Computed values

formula, symmetry, case, method, remark, result, observed
YSc2GaN4, #12, -2.4% uniaxial strain along [001], MACE-MPA-0 (machine-learned potential), -, energy relative to the unstrained structure 6.261 meV atom⁻¹; stress along the uniaxial loading direction (positive for tension) -7.119 GPa, -
R8 Sn, R-3, at 2.5 GPa, RPBE, -, DOS near E_F (about ±0.2 eV) 0.213 states/eV per atom, -
Zn2NCl, #156, +1% biaxial strain in the (0001) plane, LDA, -, lowest zone-center optical phonon frequency (negative if imaginary) 76.69 1/cm, -
ordered Ge0.25Si0.75O2, #12, -0.8% biaxial strain in the (001) plane, PBEsol, -, unit-cell parameter a 8.424 Å; b-axis lattice constant 5.424 Å; cell parameter along the c axis 4.294 Å; density 4.823 g cm⁻³; mean distance to the closest neighbouring atom 1.770 Å; minimum first-shell distance around O 1.755 Å, -
Nb3Zn, Pmm2, -, PBEsol, -, formation enthalpy 0.1 eV atom⁻¹, -
Ti3S5Se, #156, -, PBE+D3(BJ), -, calculated band gap 0.0 eV, -
Ca3Mn2O7, #63, -1.2% uniaxial strain along [001], PBE, -, maximum distance from Ca to its first-shell neighbors 2.697 Å; mean transverse normal strain 0.289 %, -
Si2GeSn, P-4m2, -, SCAN, -, atomic volume 24 Å3/atom, -
CuCl, -, 2D form, LDA (VWN), -, calculated E_g^dir 1.426 eV, -
CoNi2Fe, #119, -, MS2, doubtful: it includes the strain energy of another functional's geometry, formation enthalpy -0.1 eV atom⁻¹, -
CuInHfTiO6, R3, -, SevenNet-l3i5 (machine-learned potential), -, Voigt–Reuss–Hill shear modulus 45.91 GPa; Hill Young's modulus E_H 123.0 GPa; C11 250.1 GPa; C12 139.0 GPa; C13 77.17 GPa; C33 141.0 GPa, -
Mn2Fe3PdNi4, #99, -, SevenNet-0 (machine-learned potential), -, incompressibility 134 GPa, -
ordered W0.5Mo0.5N, #164, -, PET-OMat-S (machine-learned potential), -, atomic volume 10 Å3/atom, -
Fe3Co2Pd, P4/mmm, -, PET-OMat-S (machine-learned potential), -, C44 99.87 GPa, -
LaNdH6, R-3m, -, PET-OMat-S (machine-learned potential), -, lowest zone-center optical phonon frequency (negative if imaginary) 56.11 1/cm, -
PbGe3, #115, on the lattice of SnGe3, PBEsol, -, C44 33.75 GPa; Poisson's ratio ν_H in the Hill approximation 0.317; polycrystalline longitudinal sound velocity 3.824 km/s; transverse sound velocity v_t of the polycrystalline aggregate 1.980 km/s; Debye temperature from elastic constants 223.6 K, -
TiW2NbC4, #25, at 5 GPa, LAK, -, atomic volume 11 Å3/atom, -
Cs4Fe3NiF12, #229, -, PBE+U, -, unit-cell parameter a 8.625 Å, -
ordered W0.5Mo0.5O3, -, 2D form, r2SCAN+rVV10, doubtful, valence band maximum below the vacuum level 8.6 eV, -
SnMoSe4, -, "2D form, +1.6% uniaxial strain in its plane, at right angles to a shortest lattice vector", RPBE, -, DOS near E_F (about ±0.2 eV) 0.326 states/eV per atom, -
ordered In1.5Al0.5O3, #8, on the lattice of Ga3AlO6, PBE, -, effective mass of electrons 0.21 mₑ, -
Ru2RhPt, #156, -, r2SCAN, doubtful: it includes the strain energy of another functional's geometry, formation enthalpy 0.0 eV atom⁻¹, -
CoTiNi2Ge4, Pm, +1% biaxial strain in the (100) plane, PBEsol, -, unit-cell parameter a 5.387 Å; b-axis lattice constant 3.619 Å; cell parameter along the c axis 5.793 Å; density 7.570 g cm⁻³; mean distance to the closest neighbouring atom 2.381 Å; minimum first-shell distance around Co 2.342 Å, -
ordered Si0.625Ge0.375, #215, -1.2% biaxial strain in the (111) plane, GFN1-xTB (tight binding), -, calculated E_g^dir 0.167 eV, -
low cristobalite (SiO2), -, -1.2% uniaxial strain along [100], PBEsol, -, hole effective mass m_h* harmonically averaged over directions 1.847 mₑ; energy relative to the unstrained structure 0.593 meV atom⁻¹; stress along the uniaxial loading direction (positive for tension) -0.573 GPa, -
TiCoNiSi6, #156, -2% uniaxial strain along [1-100], SevenNet-0 (machine-learned potential), -, atomic volume 14 Å3/atom, -
TiWCN, R3m, -, SCAN, -, DOS near E_F (about ±0.2 eV) 0.318 states/eV per atom; Fermi-surface average of v_F 6.447 10⁵ m/s, -
Ti3IrSi4, #6, "+1% biaxial strain in the (001) plane, other dimensions held", PBE, -, DOS near E_F (about ±0.2 eV) 0.557 states/eV per atom; energy relative to the unstrained structure 3.401 meV atom⁻¹; mean in-plane stress σ_∥ (positive = tensile) 3.616 GPa, -
rock-salt ScN, Fm-3m, +2% biaxial strain in the (111) plane, PET-MAD-S 1.6 (machine-learned potential), -, atomic volume 12 Å3/atom, unstrained ScN (Fm-3m): volume 11.39 Å³/atom (diffraction)
Mn2OS, #187, at 10 GPa, PBEsol, -, unit-cell parameter a 2.903 Å; cell parameter along the c axis 5.485 Å; density 6.550 g cm⁻³; mean distance to the closest neighbouring atom 2.149 Å; mean distance d_avg of the 6 nearest atoms from the Mn site 2.166 Å, -
GeBiSbS4, #8, -, rev-vdW-DF2, -, density 5.268 g cm⁻³; mean distance to the closest neighbouring atom 2.646 Å; unit-cell parameter a 25.35 Å; b-axis lattice constant 3.911 Å; cell parameter along the c axis 6.786 Å; lattice angle β of the conventional cell 95.03 deg, -
YAsSe2Te2, #187, -, PBE+D3(BJ), -, atomic volume 27 Å3/atom, -